Simulation summary

Formula & Space group & Case & Functional & Remark & Result & experiment \\
\hline
orthorhombic Ni2CuAl & Pmmm & - & r2SCAN & - & atomic volume 11.3 Å^3/atom & - \\
Pd3In & Pm-3m & -0.8% uniaxial strain along [110] & r2SCAN & - & electronic density of states near the Fermi level (within about 0.2 eV) 0.728 states/eV per atom; ⟨v_F⟩ 3.870 10⁵ m/s; total energy per atom referenced to zero strain 0.328 meV per atom; uniaxial tensile stress (negative in compression) -0.919 GPa & - \\
TiNiCuAl & F-43m & - & PET-OMAD-S (machine-learned potential) & - & G_H 59.98 GPa; Hill-averaged Young's modulus 158.7 GPa; elastic constant C11 189.3 GPa; elastic constant C12 129.2 GPa; elastic constant C44 94.99 GPa; ν_VRH 0.323 & - \\
orthorhombic GaAl3N3P & Amm2 & - & r2SCAN & - & atomic volume 12.7 Å^3/atom & - \\
trigonal MoCl6 & P-31m & under an applied pressure of 2 GPa & HSE06+D3 & - & volumetric strain -14.74 % & - \\
SrCaWMoO8 & I-4 & - & r2SCAN & doubtful & directionally averaged hole effective mass (harmonic mean) 2.370 m₀ & - \\
tetragonal MgRh2In & P4/mmm & - & rev-vdW-DF2 & - & atomic volume 15.7 Å^3/atom & - \\
fergusonite LuNbO4 & C2/c & +2.4% uniaxial strain along [100] & r2SCAN & - & static relative permittivity 20.4 & unstrained LuNbO4 (C2/c): static permittivity = 17.4 (ceramic, microwave frequency (GHz)) \\
Li3TaSe2Te2 & Cmm2 & - & MACE-MPA-0 (machine-learned potential) & - & softest optical mode frequency at q = 0 (negative if unstable) 44.23 cm⁻¹ & - \\
trigonal Ga3NPSb & P3m1 & shear strain of +2.25% between the [0001] and [11-20] directions & r2SCAN & - & electronic density of states near the Fermi level (within about 0.2 eV) 0.146 states/eV per atom; total energy per atom referenced to zero strain 1.121 meV per atom; stress in shear 0.810 GPa & - \\
AgRhCuSi & F-43m & - & PET-MAD-S 1.6 (machine-learned potential) & - & enthalpy of formation -0.10 eV/atom & - \\
β-HgS & F-43m & -0.5% uniaxial strain along [001] & BLYP & without LO-TO splitting & maximum zone-center phonon frequency (no LO-TO splitting) 135 cm⁻¹ & HgS (F-43m): highest zone-centre phonon = 177 cm⁻¹ (film, optical spectra) \\